We ran HSE06 hybrid DFT on rhombohedral GeTe ((10-10) in-plane biaxial strain of -0.8%) and found that its calculated lowest direct bandgap is 0.620 eV.
We ran HSE06@PBE on Bi2Te2S (space group R3m) and found that its calculated lowest direct bandgap is 0.970 eV. In experiments on Bi2Te2S (R-3m), the band gap is 0.22 eV (polycrystal, from the Seebeck coefficient against temperature).
We ran PBE0@PBE on ordered K0.5Li0.5BiO3 (space group R32) (at a pressure of 6 GPa) and found that its calculated lowest direct bandgap is 1.777 eV.
When InSb3Te6 (space group R3m) is calculated with PBEsol0 (remark: doubtful: the step to a band edge, which was taken from another method's bands, may not hold here), the calculated lowest direct bandgap is 0.933 eV.
When BaLaBiCl8 (space group C2) (ε_[010] = +1%, uniaxial) is calculated with HSE06@PBE, the calculated lowest direct bandgap is 4.454 eV.
We ran DFT-LDA on ordered Sn0.5Ge0.5Se0.5Te0.5 (space group Pmc21) ((100) in-plane biaxial strain of +1%) and found that its calculated lowest direct bandgap is 0.607 eV.
We ran HSE06 hybrid DFT on Al2PSb (space group R3m) (-0.5% biaxial strain in the (10-10) plane) and found that its calculated lowest direct bandgap is 1.107 eV.
We ran HSEsol on GeSi11 (space group P-4m2) (+3.6% biaxial strain in the (001) plane) (remark: doubtful: the step to a band edge, which was taken from another method's bands, may not hold here) and found that its calculated lowest direct bandgap is 0.584 eV.
We ran LDA (VWN) on Hf2ZrO6 (space group P-3m1) and found that its calculated lowest direct bandgap is 3.532 eV.
We ran HSE06@PBE on ordered Cs3SI0.5Cl0.5 (space group P-6m2) and found that its calculated lowest direct bandgap is 2.759 eV.
When cubic perovskite PbSnO3 is calculated with HSE06@PBE, the calculated lowest direct bandgap is 4.149 eV. When PbSnO3 (Fd-3m) is measured, the band gap is 2.8 eV (powder, UV-vis diffuse reflectance).
We ran DFT (PBE) on TaSb2PO10 (space group Amm2) and found that its calculated lowest direct bandgap is 1.219 eV.